Calculated properties

According to PBE0, CuH (P63mc) has a theoretical band gap Eg of 2.20 eV.
According to HSE06+D3, rock-salt EuTe (Fm-3m, #225) (remark: of the electrons alone, at long wavelengths) has a refractive index (RI) of 2.67 and an optical anisotropy Δn of 0.000. In the lab, EuTe (Fm-3m) shows a refractive index of 2.71 (at 4f-5d absorption edge).
According to B3LYP, SeCl4 (C2/c) (remark: it relaxed far from the starting structure) has a theoretical direct band gap of 4.63 eV.
At the AM05 level, α-CuSCN shows a theoretical direct band gap of 2.41 eV. When CuSCN (rhombohedral beta-CuSCN, R3m) is measured, the smallest direct gap is 3.84 eV (film, UV-vis absorption).
At the MS2 level, HgSO4 (Pmn21, #31) shows a cell parameter a of 6.607 Å, a b-axis lattice constant of 4.808 Å and a lattice parameter c of 4.867 Å. In the lab, it shows a = 6.572, b = 4.778, c = 4.812 Å (diffraction, on the paper's own axes).
At the r²SCAN0 level, FePS3 (C2/m, #12) shows a volume per atom of 20.8 Å³/atom. Experimentally, it has a volume of 19.57 Å³/atom (diffraction).
According to vdW-DF2, δ-Er2S3 has a volume per atom of 24.8 Å³/atom. Experiment gives it a volume of 22.95 Å³/atom (diffraction).
According to revPBE, the lead bismuth vanadium oxide Pb3BiV3O12 (Cc, #9) has a volume per atom of 18.4 Å³/atom.
According to PBE+D3, hexagonal perovskite MgBa3Sb2O9 has a high-frequency relative permittivity of 4.01.
According to AM05, LiCu3TiS4 (P-43m) has a cell parameter a of 5.438 Å. When it is measured, a = 5.506 Å (single crystal, 293 K, single-crystal X-ray diffraction).
At the r²SCAN level, Tl3AsSe3 (R3m, #160) shows a ΔHf of -0.39 eV per atom.
According to RPBE, C14 Mn2Sc (P63/mmc, #194) has a ΔHf of -0.13 eV per atom.